Simulation summary

PET-OMat-S (machine-learned potential) run on Ga3La2Mg (P4/mmm, No. 123) (remark: without LO-TO splitting) finished: highest Γ-point phonon frequency = 203 cm^-1
r2SCAN run on Mg3Zn3S2Se4 (Cm) (remark: without LO-TO splitting) finished: highest Γ-point phonon frequency = 349 cm^-1
MACE-MPA-0 (machine-learned potential) run on HfSe (P6_3/mmc, No. 194), cell parameters taken from TiSe (remark: without LO-TO splitting) finished: highest Γ-point phonon frequency = 294 cm^-1
SevenNet-l3i5 (machine-learned potential) run on Ag3PSe4 (P-43m, No. 215) (remark: without LO-TO splitting) finished: highest Γ-point phonon frequency = 353 cm^-1
PBEsol run on PdSnTe2 (R-3m) (remark: without LO-TO splitting) finished: highest Γ-point phonon frequency = 138 cm^-1
vdW-DF3-opt1 run on C (R-3m, No. 166), applied [1-100]–[0001] shear of +3.6% (remark: doubtful: the k-mesh, or the interpolation on it, may be too coarse; without LO-TO splitting) finished: highest Γ-point phonon frequency = 1571 cm^-1 [experiment: unstrained C (diamond, Fd-3m): highest zone-centre phonon 1332 cm⁻¹ (single crystal, Raman)]
PBEsol run on MoLi3O3F3 (R3, No. 146) (remark: without LO-TO splitting) finished: highest Γ-point phonon frequency = 917 cm^-1
HISS run on Al2La6O (Fm-3m, No. 225) (remark: without LO-TO splitting) finished: highest Γ-point phonon frequency = 307 cm^-1
r2SCAN run on SnCaNa2Cl6 (R3, No. 146) (remark: without LO-TO splitting) finished: highest Γ-point phonon frequency = 232 cm^-1
PBEsol run on chalcopyrite AlCuTe2, -1.5% (100) biaxial strain (remark: without LO-TO splitting) finished: highest Γ-point phonon frequency = 318 cm^-1
r2SCAN run on Zn3Hg2MgS6 (P3m1, No. 156), at p = 1 GPa (remark: without LO-TO splitting) finished: highest Γ-point phonon frequency = 396 cm^-1
r2SCAN+D3(BJ) run on GaBr (C2/m), on the lattice of GaCl (remark: without LO-TO splitting) finished: highest Γ-point phonon frequency = 343 cm^-1
PBEsol run on SrSnF6 (R-3) (remark: without LO-TO splitting) finished: highest Γ-point phonon frequency = 565 cm^-1
PET-MAD-S 1.6 (machine-learned potential) run on AuCuIn2 (Amm2, No. 38) (remark: doubtful: it relaxed to a cell whose proportions differ from the given one's by over 8%; without LO-TO splitting) finished: highest Γ-point phonon frequency = 148 cm^-1
Tersoff (force field) run on hexagonal-diamond Ge, +2.4% (11-20) biaxial strain (remark: without LO-TO splitting) finished: highest Γ-point phonon frequency = 324 cm^-1 [experiment: unstrained Ge (4-layer polytype, P63/mmc): highest zone-centre phonon 299 cm⁻¹ (powder, Raman)]
r2SCAN run on InLaFr2I6 (Fm-3m, No. 225) (remark: without LO-TO splitting) finished: highest Γ-point phonon frequency = 132 cm^-1
r2SCAN run on TlLiNa2I4 (Cmmm, No. 65), +1% (010) biaxial strain (remark: without LO-TO splitting) finished: highest Γ-point phonon frequency = 183 cm^-1
r2SCAN run on Ge5Si3 (Cm, No. 8), (010) plane strained biaxially by +2%, remaining dimensions unchanged (remark: without LO-TO splitting) finished: highest Γ-point phonon frequency = 396 cm^-1
MEAM (force field) run on CoFeMn2 (Pmm2, No. 25), at p = 4 GPa (remark: without LO-TO splitting) finished: highest Γ-point phonon frequency = 287 cm^-1
HSE06 run on zincblende AlSb, under uniaxial strain of +2% in the [110] direction (remark: without LO-TO splitting) finished: highest Γ-point phonon frequency = 320 cm^-1 [experiment: unstrained AlSb (F-43m): highest zone-centre phonon 319 cm⁻¹ (infrared reststrahlen reflectivity)]
r2SCAN run on Pt3NiLa4Si4 (C2, No. 5) (remark: without LO-TO splitting) finished: highest Γ-point phonon frequency = 325 cm^-1
HSE06 run on AuMoZr2 (P4/mmm, No. 123), applied [100]–[001] shear of +2.25% (remark: without LO-TO splitting) finished: highest Γ-point phonon frequency = 236 cm^-1
PBEsol run on HfNbTa2Ge2 (Cmcm) (remark: without LO-TO splitting) finished: highest Γ-point phonon frequency = 271 cm^-1
HSEsol run on Y2Rh2Cu (Immm) (remark: without LO-TO splitting) finished: highest Γ-point phonon frequency = 228 cm^-1